First-principles data

Crystal	Symmetry	Case	expt.	Theory	Result
disodium telluride (Na2Te)	Fm-3m, #225	-	-	r2SCAN meta-GGA	computed minimum vertical band gap 2.660 eV
niobium monoarsenide (NbAs)	P-6m2, #187	-	NbAs (tetragonal, I41md): bulk modulus 179.6 GPa (powder, 300 K, high-pressure XRD)	GGA-PBEsol	compression modulus 175 GPa
beta-trisilicon tetranitride	-	started as P63/m	Si3N4 (γ, spinel, Fd-3m): band gap 5.05 eV (direct)	r2SCAN meta-GGA	computed minimum vertical band gap 5.198 eV
rutile germanium(IV) oxide	P4_2/mnm, #136	started as Pnnm	volume 9.26 Å³/atom (diffraction)	revPBE+D3(BJ)	V/N 9.6 Å^3/atom
4H-zinc monosulfide	-	-	ZnS (phase not stated): hole mass 0.59 m_e	BLYP	harmonic mean of the directional hole effective masses 0.408 m₀
AlBNP	P3m1	+2.4% biaxial strain in the (0001) plane, other dimensions held	-	GW (G0W0 from PBE)	computed minimum vertical band gap 2.230 eV
c-boron nitride	-	-3% biaxial strain in the (110) plane	unstrained BN (F-43m): thermal conductivity 760 W/(m K) (300 K)	PET-MAD-S 1.6 (machine-learned potential)	isotropic average of the lattice thermal conductivity tensor at 300 K 1049 W m⁻¹ K⁻¹; isotropic average of the lattice thermal conductivity tensor at 300 K in the absence of isotopic disorder 2034 W m⁻¹ K⁻¹
theta-tantalum(III) nitride	P-6m2, #187	+1.5% uniaxial strain along [0001]	unstrained TaN (P-6m2): volume 10.78 Å³/atom (diffraction)	r2SCAN meta-GGA	V/N 10.9 Å^3/atom
otavite (cadmium(II) carbonate)	R-3c, #167	-	volume 11.39 Å³/atom (diffraction)	GGA-PBE	V/N 12.1 Å^3/atom
ZrTiN2	R-3m	-	-	PET-OMAD-S (machine-learned potential)	elastic modulus C44 177.5 GPa; Poisson's ratio (Hill) 0.265; polycrystalline longitudinal elastic wave velocity vl 8.016 km s⁻¹; S-wave velocity of the polycrystalline material 4.535 km s⁻¹; Debye temperature derived from elastic moduli 684.9 K
disodium selenide (Na2Se)	Fm-3m, #225	on the lattice of Na2S	-	mBJ	harmonic mean of the directional hole effective masses 1.367 m₀
CMoW	R3m, #160	-	-	SevenNet-l3i5 (machine-learned potential)	compression modulus 240 GPa
Mo2RuW	Fm-3m, #225	-	-	GGA-PBEsol	V/N 15.1 Å^3/atom
alpha-diplatinum silicide	-	+2.25% uniaxial strain along [100]	-	GGA-PBEsol	mean density of states in a window of roughly ±0.2 eV centred on EF 0.264 states/eV per atom; average band velocity magnitude at EF 9.860 10⁵ m/s; orientationally averaged unscreened plasma frequency 7.116 eV; ⟨ρλ⟩ (orientational average) 10.86 10⁻¹⁶ Ω m²; strain-induced change in total energy 4.102 meV atom⁻¹; uniaxial stress (tension positive) 3.602 GPa
zincblende indium monophosphide	F-43m, #216	at 6 GPa	InP (F-43m) at ambient pressure: a = 5.87 Å (300 K); InP (cubic, F-43m) at ambient pressure: density 4.79 g/cm³	GGA-PBEsol	a 5.728 Å; density ρ 5.152 g cm⁻³; avg. NN distance rNN 2.480 Å; shortest P–X distance (X in the first shell) 2.480 Å; maximum first-shell bond length around phosphorus 2.480 Å; volume change -7.233 %
GaIn2N3	P-3m1, #164	-	-	GGA-PBE	computed band gap 0.24 eV
NiAs-type nickel monotelluride	-	-	-	GGA-PBEsol	e-ph resistivity at 300 K (I ∥ ab) 18.16 μΩ·cm; phonon resistivity ρph parallel to c at T = 300 K 13.48 μΩ·cm; dimensionless electron–phonon coupling λel-ph 0.499; mean free path of electrons at 300 K 6.029 nm
antifluorite Li2S	Fm-3m	at 3 GPa	-	GW (G0W0 from PBE)	computed band gap 4.94 eV
zincblende cadmium monosulfide	F-43m, #216	-2.4% biaxial strain in the (001) plane	unstrained CdS (F-43m): volume 24.81 Å³/atom (diffraction)	GGA-PBEsol	V/N 24.5 Å^3/atom
D022 vanadium trialuminide	I4/mmm, #139	-	-	PW91	mean density of states in a window of roughly ±0.2 eV centred on EF 0.196 states/eV per atom; average band velocity magnitude at EF 2.145 10⁵ m/s
Ag3Cu3Sn2	P-6m2	-	-	MACE-MPA-0 (machine-learned potential)	V/N 17.1 Å^3/atom
CuPt-ordered In2PAs	R3m	-	-	GGA-PBEsol	a 4.230 Å; unit cell dimension c 20.74 Å; density ρ 5.202 g cm⁻³; avg. NN distance rNN 2.570 Å
K2AuP	Cmcm	-	a = 9.787, b = 7.395, c = 6.168 Å (diffraction, on the paper's own axes)	GGA-PBEsol	density ρ 4.653 g cm⁻³; avg. NN distance rNN 2.833 Å; a 9.729 Å; unit-cell parameter b 7.358 Å; unit cell dimension c 6.105 Å; mean Au-site bond distance (CN = 2) 2.390 Å
CdZnSe2	P-4m2	at 4 GPa	CdZnSe2 (alloy, F-43m) at ambient pressure: band gap 2.1 eV (experimental value quoted from Adachi's 2009 compilation)	HSE06@PBE	computed minimum vertical band gap 1.925 eV